{"formula": "Si–NH–Si dimer terminated by F (left) and Cl (right)", "xc": "Quantum ESPRESSO (PBE, equivalent core)", "shift in 2p binding energy of the Si atom on the right [eV]": 1.36}
{"formula": "(111)-oriented EuNiC₂ surface", "sg": "Amm2", "xc": "RPBE", "dissociation barrier of adsorbed N₂ (RPBE) [eV]": 2.96, "RPBE energy barrier for dissociative chemisorption of N₂(g) [eV]": 2.47, "RPBE energy of N₂ fragments coadsorbed on neighboring sites [eV]": 1.21, "ETS for N₂ dissociation in RPBE [eV]": 2.47, "non-dissociative N₂ adsorption energy with the RPBE functional [eV]": -0.49}
{"formula": "UIr2Si2", "sg": "I4/mmm", "case": "no spin", "xc": "r²SCAN", "atomic volume [A^3/atom]": 16.1, "experimental value": "UIr2Si2 (P4/nmm): volume = 16.25 Å³/atom (diffraction)"}
{"formula": "TiCo₂Ni", "sg": "P4/mmm", "xc": "r²SCAN", "signed distance to the hull of all other phases (positive above) [meV per atom]": 20, "N(EF) [per eV per atom]": 0.53}
{"formula": "Ba₃(BO₃)P", "sg": "P6₃/mmc", "xc": "r²SCAN+rVV10", "magnetization M [Bohr magnetons per atom]": 0.00}
{"formula": "(0001)-oriented Ti₃As₄Se₂S₄ surface", "sg": "P3̄m1", "xc": "RPBE", "ΔE_H (RPBE) [eV]": 0.25}
{"formula": "PuNiSi3", "sg": "I4mm", "xc": "r²SCAN", "formation enthalpy [eV/atom]": -0.61}
{"formula": "SrLaGe", "sg": "Pnma", "xc": "r²SCAN", "atomic volume [A^3/atom]": 34.0}